With GFN1-xTB (tight binding), we obtain for ordered Ga$_{0.8}$Al$_{0.2}$P (space group I$\bar{4}$m2, no. 119) (remark: without LO-TO splitting) a highest phonon wavenumber at q = 0 (without LO–TO splitting) of 395 cm-1. Calculations on ordered Cs$_{0.5}$Na$_{0.5}$F (space group R$\bar{3}$m, no. 166) with PBEsol (remark: without LO-TO splitting) yield a highest phonon wavenumber at q = 0 (without LO–TO splitting) of 268 cm-1. With PBE, we obtain for AgCl (space group P63mc) (remark: without LO-TO splitting) a highest phonon wavenumber at q = 0 (without LO–TO splitting) of 191 cm-1. Experiment gives AgCl (Fm-3m) a highest zone-centre phonon of 105 cm⁻¹ (290 K, far-infrared reflection). With rigid-ion Morse (force field), we obtain for tetragonal perovskite BaTiO$_{3}$ (-1% uniaxial deformation along [100]) (remark: doubtful; without LO-TO splitting) a highest phonon wavenumber at q = 0 (without LO–TO splitting) of 651 cm-1. When unstrained BaTiO3 (P4mm) is measured, the highest zone-centre phonon is 515 cm⁻¹ (single crystal, Raman).